CrMo3N4 (R-3m) | DFT (PBEsol) | density 8.629 g/cm³ | mean distance to the nearest neighbour 2.109 Å | lattice constant a 2.854 Å | lattice constant c 32.41 Å | mean distance from the Mo site to its 6 nearest neighbours 2.167 Å
LiScTe2 (Pmma) | r2SCAN meta-GGA | density 4.871 g/cm³ | mean distance to the nearest neighbour 2.928 Å
Pd5Pt2Fe3 (P4/mmm) | DFT (PBEsol) | density 13.07 g/cm³ | mean distance to the nearest neighbour 2.635 Å | lattice constant a 2.696 Å | lattice constant c 19.04 Å | mean distance from the Pd site to its 12 nearest neighbours 2.696 Å
Pt3Si (Pm-3m) | r2SCAN meta-GGA | density 17.44 g/cm³ | mean distance to the nearest neighbour 2.744 Å | lattice constant a 3.880 Å | mean distance from the Pt site to its 12 nearest neighbours 2.744 Å [expt.: Pt3Si (phase not stated): density = 17.549 g/cm³ (X-ray); Pt3Si (Pm-3m): a = 3.88 Å (nanostructure, electron diffraction and microdiffraction)]
Al2InYO6 (Cm) | r2SCAN meta-GGA | density 5.204 g/cm³ | mean distance to the nearest neighbour 1.941 Å | lattice constant a 11.23 Å | lattice constant b 3.092 Å | lattice constant c 6.692 Å | β of the conventional cell 103.8 °
Cu4Ni5Ru (P4/mmm) | DFT (PBEsol) | density 9.739 g/cm³ | mean distance to the nearest neighbour 2.480 Å | lattice constant a 2.530 Å | lattice constant c 17.27 Å | mean distance from the Ru site to its 12 nearest neighbours 2.527 Å
AlNi8Gd2Ge (Immm) | DFT (PBEsol) | density 8.941 g/cm³ | mean distance to the nearest neighbour 2.477 Å | lattice constant a 4.977 Å | lattice constant b 7.934 Å | lattice constant c 8.312 Å | mean distance from the Al site to its 8 nearest neighbours 2.427 Å
CClN (Imm2) | r2SCAN+D3(BJ) | density 1.581 g/cm³ | mean distance to the nearest neighbour 1.310 Å | lattice constant c 5.628 Å | mean distance from the Cl site to its first shell of neighbours 1.613 Å
Ni5Al (Cmmm) | DFT (PBEsol) | density 8.291 g/cm³ | mean distance to the nearest neighbour 2.450 Å | lattice constant a 3.519 Å | lattice constant b 10.46 Å | lattice constant c 3.487 Å | mean distance from the Al site to its 12 nearest neighbours 2.483 Å
SnInCa (P63/mmc) | DFT (PBEsol) | density 5.826 g/cm³ | mean distance to the nearest neighbour 3.113 Å | lattice constant a 5.173 Å | lattice constant c 6.731 Å | mean distance from the In site to its 3 nearest neighbours 2.986 Å
InLaBi2O6 (R3) | HSE06 hybrid DFT | density 7.891 g/cm³ | mean distance to the nearest neighbour 2.193 Å | lattice constant a 6.081 Å | lattice constant c 15.13 Å | mean distance from the In site to its 6 nearest neighbours 2.219 Å
Hg2Ge2Sb3P (C2) | r2SCAN meta-GGA | density 6.752 g/cm³ | mean distance to the nearest neighbour 2.526 Å | lattice constant a 13.37 Å | lattice constant b 6.245 Å | lattice constant c 6.186 Å | β of the conventional cell 116.1 °